Computed values

We ran MS2 on antifluorite Li2Se (space group #225) and found that its volume per atom is 18 A^3/atom. Experiment gives it a volume of 18.05 Å³/atom (diffraction). We ran DFT (PBEsol) on WIr2Cu (space group P4/mmm) and found that its volume per atom is 14 A^3/atom. When PbTiO3 (space group P4mm) (at 8 GPa) is calculated with DFT (PBEsol), the volume per atom is 12 A^3/atom. When PbTiO3 (P4mm) at ambient pressure is measured, the volume is 12.62 Å³/atom (298 K, diffraction). When α-Pt2Si is calculated with r2SCAN meta-GGA, the volume per atom is 15 A^3/atom. As measured, it has a volume of 15.49 Å³/atom (diffraction). We ran DFT (PBEsol) on Ti2VCN2 (space group I4mm) and found that its volume per atom is 9 A^3/atom. When rock-salt CaO (space group Fm-3m) (at 20 GPa) is calculated with PBE+D3, the volume per atom is 12 A^3/atom. As measured, CaO (Fm-3m) at ambient pressure has a volume of 13.92 Å³/atom (300 K, diffraction). We ran EAM (force field) on CuAl (space group #166) and found that its volume per atom is 14 A^3/atom. When CuAl (C2/m) is measured, the volume is 14.03 Å³/atom (diffraction). We ran DFT (PBEsol) on Sc3In (space group #221) and found that its volume per atom is 22 A^3/atom. In experiments on Sc3In (P63/mmc), the volume is 23.13 Å³/atom (diffraction).